Calculated properties

alpha-GaPO$_{4}$ (at 16 GPa) was studied in DFT (LDA), where its lowest Γ-point phonon frequency excluding acoustic modes (imaginary reported as negative) equals 52.15 cm-1, its average high-frequency dielectric constant equals 3.210, its direction-averaged n(0) equals 1.792 and its signed birefringence (n$_{ε}$ − n$_{ω}$) equals 0.017. When GaPO4 (P3121) at ambient pressure is measured, the electronic permittivity is 2.57 (optical). When GaPO4 (quartz type, P3121) at ambient pressure is measured, the refractive index is 1.603 (at 589 nm). Within PET-OMat-S (machine-learned potential), Zn$_{6}$HfSrGe$_{3}$ (space group P-6, No. 174) is found to have a lowest Γ-point phonon frequency excluding acoustic modes (imaginary reported as negative) of 69.02 cm-1. Ga$_{5}$CoY (space group P4/mmm, No. 123) (at 1.5 GPa) was studied in DFT-r2SCAN, where its lowest Γ-point phonon frequency excluding acoustic modes (imaginary reported as negative) equals 89.40 cm-1. V$_{2}$TaZrN$_{4}$ (space group R-3m, No. 166) was studied in PET-OMAD-S (machine-learned potential), where its lowest Γ-point phonon frequency excluding acoustic modes (imaginary reported as negative) equals -210.2 cm-1. Ni$_{3}$Ru$_{3}$Ta$_{2}$ (space group Pmmm, No. 47) was studied in PET-OMat-S (machine-learned potential), where its lowest Γ-point phonon frequency excluding acoustic modes (imaginary reported as negative) equals 103.9 cm-1. Within DFT (LDA), Cd$_{3}$SeTe$_{2}$ (space group P3m1, No. 156) (-3.6% uniaxial strain along [0001], other dimensions held) is found to have a lowest Γ-point phonon frequency excluding acoustic modes (imaginary reported as negative) of 25.43 cm-1. Within vdW-DF-C09, NiTi$_{3}$Si$_{8}$ (space group Pm-3m, No. 221) is found to have a lowest Γ-point phonon frequency excluding acoustic modes (imaginary reported as negative) of -79.00 cm-1. Al$_{2}$GaPAs$_{2}$ (space group P3m1, No. 156) was studied in DFT-PBEsol, where its lowest Γ-point phonon frequency excluding acoustic modes (imaginary reported as negative) equals 60.15 cm-1, its average high-frequency dielectric constant equals 10.29 and its direction-averaged n(0) equals 3.208. Within DFT-PBEsol, GaLuO$_{3}$ (space group P6$_{3}$/mmc, No. 194) (+0.5% biaxial strain in the (0001) plane) is found to have a lowest Γ-point phonon frequency excluding acoustic modes (imaginary reported as negative) of 70.39 cm-1. W3MoSe4Te4 (space group Pmm2) was studied in PET-OMat-S+D3(BJ) (machine-learned potential), where its lowest Γ-point phonon frequency excluding acoustic modes (imaginary reported as negative) equals 22.02 cm-1. YSc (space group P-6m2) (-1.2% biaxial strain in the (0001) plane) was studied in PET-MAD-S 1.6 (machine-learned potential), where its lowest Γ-point phonon frequency excluding acoustic modes (imaginary reported as negative) equals 108.5 cm-1. Within PET-OMAD-S (machine-learned potential), TiSiC$_{2}$ (space group P3m1, No. 156) is found to have a lowest Γ-point phonon frequency excluding acoustic modes (imaginary reported as negative) of 67.05 cm-1. InGa2N3 (space group I-4m2) (+2% uniaxial strain along [001]) was studied in DFT-PBEsol, where its lowest Γ-point phonon frequency excluding acoustic modes (imaginary reported as negative) equals 119.4 cm-1. Within GFN1-xTB (tight binding), Al$_{5}$InP$_{6}$ (space group Cm, No. 8) is found to have a lowest Γ-point phonon frequency excluding acoustic modes (imaginary reported as negative) of 52.65 cm-1. Within MACE-MPA-0 (machine-learned potential), Fe2NiPtB4 (space group Pm) is found to have a lowest Γ-point phonon frequency excluding acoustic modes (imaginary reported as negative) of 92.06 cm-1. Within DFT-PBE, ZrSiC$_{2}$ (space group P3m1, No. 156) is found to have a lowest Γ-point phonon frequency excluding acoustic modes (imaginary reported as negative) of 31.26 cm-1. BiTaAl$_{2}$O$_{8}$ (space group P2, No. 3) was studied in PET-OMAD-S (machine-learned potential), where its lowest Γ-point phonon frequency excluding acoustic modes (imaginary reported as negative) equals 118.0 cm-1. Within PBE+D4, CdZn3Se4 (space group Amm2) is found to have a lowest Γ-point phonon frequency excluding acoustic modes (imaginary reported as negative) of -42.79 cm-1. Within DFT-PBEsol, hcp Ag (space group P63/mmc) (+3% biaxial strain in the (0001) plane, other dimensions held) is found to have a lowest Γ-point phonon frequency excluding acoustic modes (imaginary reported as negative) of 70.80 cm-1. Within vdW-DF-C09, SnGaSr (space group P6$_{3}$/mmc, No. 194) is found to have a lowest Γ-point phonon frequency excluding acoustic modes (imaginary reported as negative) of 41.32 cm-1. GaBP$_{2}$ (space group P3m1, No. 156) was studied in PET-OMAD-S (machine-learned potential), where its lowest Γ-point phonon frequency excluding acoustic modes (imaginary reported as negative) equals 59.28 cm-1. Within PET-OMat-S+D3(BJ) (machine-learned potential), LiInTe2 (space group R3m) is found to have a lowest Γ-point phonon frequency excluding acoustic modes (imaginary reported as negative) of 25.52 cm-1. Within DFT-PBEsol, PtCuAl2 (space group P-3m1) is found to have a lowest Γ-point phonon frequency excluding acoustic modes (imaginary reported as negative) of 131.7 cm-1. Na4AsBr (space group I4/mmm) (-3% biaxial strain in the (001) plane, other dimensions held) was studied in PET-OMAD-S (machine-learned potential), where its lowest Γ-point phonon frequency excluding acoustic modes (imaginary reported as negative) equals 22.47 cm-1. Within DFT-PBE, BaAg2ZrTe4 (space group Cmm2) (+2% uniaxial strain along [100]) is found to have a lowest Γ-point phonon frequency excluding acoustic modes (imaginary reported as negative) of 25.67 cm-1. Within DFT-PBEsol, Ni$_{2}$YP$_{2}$ (space group I4/mmm, No. 139) is found to have a lowest Γ-point phonon frequency excluding acoustic modes (imaginary reported as negative) of 143.8 cm-1. Within Tersoff (force field), SiGe (space group Pmma) (-3% biaxial strain in the (010) plane) is found to have a lowest Γ-point phonon frequency excluding acoustic modes (imaginary reported as negative) of 173.9 cm-1. FeAlLa$_{2}$O$_{6}$ (space group P4/mmm, No. 123) was studied in PET-OMat-S (machine-learned potential), where its lowest Γ-point phonon frequency excluding acoustic modes (imaginary reported as negative) equals 73.88 cm-1. TaAs (space group I41md) (-1% biaxial strain in the (001) plane) was studied in DFT-PBE, where its lowest Γ-point phonon frequency excluding acoustic modes (imaginary reported as negative) equals 121.2 cm-1. ordered Sc$_{0.6}$Al$_{0.4}$N (space group C2/m, No. 12) was studied in DFT-PBE, where its lowest Γ-point phonon frequency excluding acoustic modes (imaginary reported as negative) equals 88.99 cm-1 and its average high-frequency dielectric constant equals 8.612. CuTa$_{2}$ (space group P4/mmm, No. 123) was studied in SevenNet-l3i5 (machine-learned potential) (remark: doubtful: it relaxed to a cell whose proportions differ from the given one's by over 8%), where its lowest Γ-point phonon frequency excluding acoustic modes (imaginary reported as negative) equals 40.50 cm-1. Within DFT (LDA), δ-WN (+2.4% uniaxial strain along [1-100]) is found to have a lowest Γ-point phonon frequency excluding acoustic modes (imaginary reported as negative) of 463.9 cm-1.